DFT results

Calculations on PbBPO₅ in P3₁21 with DFT (r2SCAN) yield a volume of 12 Å³ per atom. Experiment gives it a volume of 11.55 Å³/atom (diffraction).
Calculations on SnCl₄ in P4̄3m with rev-vdW-DF2 yield a volume of 31 Å³ per atom.
With DFT (r2SCAN), we obtain for Dy2Ti3O9 in Pnma a volume of 12 Å³ per atom.
Calculations on CuMgS4 in P21/c with DFT (r2SCAN) yield a volume of 18 Å³ per atom.
Calculations on Au5Cd in P-62m with DFT (r2SCAN) yield a volume of 18 Å³ per atom.
With DFT (r2SCAN), we obtain for NbTi₂N₃ in Immm a volume of 10 Å³ per atom.
With DFT (r2SCAN), we obtain for PtSe₂ in Fd3̄m a volume of 24 Å³ per atom. In experiments on PtSe2 (P-3m1), the volume is 20.18 Å³/atom (diffraction).
With r2SCAN+rVV10, we obtain for Hg₃SO₄ in P2/c a volume of 18 Å³ per atom.
With r2SCAN+rVV10, we obtain for TaIn₂IF₆ in P3̄ a volume of 22 Å³ per atom.
Calculations on LaPbO₂Cl in I4mm with r2SCAN+rVV10 yield a volume of 20 Å³ per atom.
Calculations on MgLiBr₃ in R3̄ with r2SCAN+rVV10 yield a volume of 24 Å³ per atom.
Calculations on Al₂PBr₃ in P2₁/m with r2SCAN+rVV10 yield a volume of 29 Å³ per atom.
Calculations on TlLaCd2Se4 in P-3m1 with DFT (r2SCAN) yield a volume of 31 Å³ per atom.
Calculations on Cs3AuI2 in P-3m1 with DFT (r2SCAN) yield a volume of 55 Å³ per atom.
Calculations on USr₂O₅ in P2₁/c with DFT (r2SCAN) yield a volume of 16 Å³ per atom.
With r2SCAN+rVV10, we obtain for ThLa₃ in Pm3̄m a volume of 34 Å³ per atom.
With HSE06+D3, we obtain for HfNI in R3̄m a volume of 20 Å³ per atom.
With DFT (r2SCAN), we obtain for La₂BaS₄ in I4̄2d a volume of 26 Å³ per atom.
With DFT (r2SCAN), we obtain for Sr₂K₄Sb₂O in I4/mmm a volume of 31 Å³ per atom.
With DFT (r2SCAN), we obtain for BeLaGe in P6̄m2 a volume of 21 Å³ per atom.
Calculations on ZnIr₂Ge₃ in Pn3̄m with DFT (r2SCAN) yield a volume of 17 Å³ per atom.
With r2SCAN+D4, we obtain for β-PtI2 in P21/c a volume of 33 Å³ per atom.
With DFT (r2SCAN), we obtain for LiAsO₂ in Iba2 a volume of 14 Å³ per atom.
Calculations on TiP₂S₆ in Fdd2 with r2SCAN+rVV10 yield a volume of 25 Å³ per atom. When it is measured, the volume is 24.13 Å³/atom (diffraction).